First-principles data

monoclinic Hf2PtS2Se4 in Cm was studied in rev-vdW-DF2, where its formation enthalpy equals -1.07 eV per atom.
monoclinic hafnium germanate (HfGeO4) in P21/c was studied in r²SCAN+rVV10, where its electron effective mass m* equals 0.45 m0.
Within r²SCAN, Be_{i}[0] in tetragonal Be2SeTe in P-4m2 (32-atom simulation cell, with respect to the elemental phases) is found to have an E_form of 4.52 eV.
Within SevenNet-l3i5 (machine-learned potential), tetragonal KNaNbOF5 in P4/nmm is found to have a cell volume per atom of 17.7 A^3/atom. When KNaNbOF5 (Pna21) is measured, the volume is 15.75 Å³/atom (153 K, diffraction).
The (010) surface of LiLa2ReO6 in P21/c (11.3 Å film) was studied in r²SCAN, where its surface energy σ equals 1.16 J m⁻².
Within HSE, the (1 0 0) facet of orthorhombic MgHgS2 in Pna21 (slab thickness = 3.5 Å) is found to have a calculated lowest direct bandgap of 3.091 eV.
Ga substituting for Si in Sr2AgGeSi2 in Fmmm (1 in 8) was studied in HISS, where its density of states within about 0.4 eV of the Fermi energy equals 0.173 states/eV per atom.
Within optB88-vdW, Au_{Pd} (site 1 of 3) in orthorhombic Pd4Ni2Ge2Si in Amm2 (substituted fraction x = 1/16) is found to have a density of states within about 0.4 eV of the Fermi energy of 0.254 states/eV per atom.
Within LAK, zinc-blende ScN in F-43m is found to have a median photon energy hν for optical transitions of 6.329 eV.
Within DFT-LDA, hexagonal PdNi5 in P-62m is found to have a magnetic moment of 0.59 μB/atom.
Within WC, the (11-20) facet of hexagonal RuCoNi2 in P-6m2 (slab thickness = 3.8 Å) is found to have a density of states within about 0.2 eV of the Fermi energy of 1.745 states/eV per atom, a spin polarisation of the electronic states near the Fermi level of -51.11 % and a max. atomic spin moment ms of 1.932 μ_B.
orthorhombic LaScCo2GeSi in Imm2 was studied in r²SCAN+rVV10, where its formation enthalpy equals -0.62 eV per atom.